First-principles data

monoclinic Sn2Sb2Se5 in Cm by PET-MAD-S 1.6 (machine-learned potential) -> volume 29.1 Å³/atom
Hf2VS6 in C2/m by PBE+D3(BJ) -> volume 20.0 Å³/atom
monoclinic W2SeTe3 in Pm by optB88-vdW -> volume 26.4 Å³/atom
tetragonal Al4As3PO16 in I-4 by PBE+D3 -> volume 15.5 Å³/atom
monoclinic cobalt palladium nickel silicide CoPd2Ni5Si8 in Pm by r2SCAN -> volume 12.6 Å³/atom
rhombohedral scandium indium oxide ScIn3O6 in R3 by PBEsol -> volume 12.5 Å³/atom
orthorhombic Ru-Ni-Al compound RuNi2Al3 in Cmmm by PET-OMat-S (machine-learned potential) -> volume 12.6 Å³/atom
monoclinic yttrium indium gallium nitride Y3In2Ga3N8 in Cm by PBEsol -> volume 12.2 Å³/atom
monoclinic Mg-Al-Cd compound Mg3Al2Cd2 in Cm by LDA -> volume 19.2 Å³/atom
TiSi3O8 in P3m1 by PBEsol -> volume 18.7 Å³/atom
trigonal molybdenum tungsten oxide Mo2WO9 in P-3m1 by PET-OMAD-S (machine-learned potential) -> volume 13.7 Å³/atom
monoclinic SnPbSi4Ge6 in Cm by PBEsol -> volume 23.7 Å³/atom
SnGeSi4 in C2221 by PET-OMAD-S (machine-learned potential) -> volume 22.5 Å³/atom
pyrite-type RuSe2 by PBE -> volume 18.0 Å³/atom; vs experiment: volume 17.41 Å³/atom (diffraction)
monoclinic Al4Ga2NP2As3 in Cm by PET-MAD-S 1.6 (machine-learned potential) -> volume 19.8 Å³/atom
trigonal Al3P2As in P3m1 by PET-OMat-S (machine-learned potential) -> volume 21.7 Å³/atom